Calculated properties

Crystal; Symmetry; Case; Functional; Result; lab value
Mo4STe7; Cm; +1% biaxial strain in the (001) plane; rev-vdW-DF2; "E(ε) − E(0) 1.212 meV per atom; average in-plane stress (σ_xx + σ_yy)/2 (tensile > 0) 0.868 GPa"; -
In2Al3As3Sb2; R3m; -; MACE-MPA-0 (machine-learned potential); lowest zone-center optical phonon frequency (negative if imaginary) 27.13 cm^-1; -
AgTaP2; R-3m; at 5 GPa; DFT (PBEsol); (V − V_0)/V_0 -4.251 %; -
ZrTi2V2N5; Immm; +1% biaxial strain in the (001) plane; WC; near-Fermi-level density of states (DOS, window half-width ≈ 0.2 eV) 0.615 states/eV per atom; -
BaEu2WO6; R-3; -; PBE+U; E_form -2.91 eV/atom; -
BaPbSn2O6; P4/mmm; -0.8% uniaxial strain along [110]; MACE-MPA-0 (machine-learned potential); mean atomic volume 14.3 Å3/atom; -
AgLiTa2O6; Cmmm; at 6 GPa; RPBE; conduction-band effective mass 0.41 mₑ; -
GeSi3; R3m; -; PET-OMat-S (machine-learned potential); mean atomic volume 21.1 Å3/atom; -
Sr2RuSnO6; P4/mmm; at 5 GPa; r2SCAN meta-GGA; "near-Fermi-level density of states (DOS, window half-width ≈ 0.2 eV) 0.190 states/eV per atom; spin polarisation of the electronic states near the Fermi level -96.74 %; largest atomic spin magnetic moment 1.437 Bohr magnetons"; -
cesium sodium indium chloride; Fm-3m; +1.6% biaxial strain in the (001) plane; DFT (PBEsol); calculated minimum direct band gap 3.043 eV; unstrained Cs2NaInCl6 (Fm-3m): optical gap = 4.9 eV (powder, UV-vis absorption)
Ag6GeWS8; Pm; -; r2SCAN+rVV10; calculated energy band gap 0.92 eV; -
HfVSi2; Pmmm; -; DFT (PBE); B_0 138 GPa; -
ScAl7N8; P3m1; -; DFT (PBEsol); conduction-band effective mass 1.00 mₑ; -
YAl2Si2; P-3m1; at 8 GPa; DFT (PBE); electronic density of states at the Fermi level N(E_F) 0.316 states/eV per atom; -
Pd3Au5; I4/mmm; -; DFT (PBE); near-Fermi-level density of states (DOS, window half-width ≈ 0.2 eV) 0.438 states/eV per atom; -
CuPt-ordered InGaSb2; -; +2% uniaxial strain along [11-20], other dimensions held; DFT (PBEsol); "average nearest-neighbor distance 2.704 Å; shortest In nearest-neighbour distance 2.790 Å; maximum first-shell In–neighbour separation r_max 2.830 Å"; -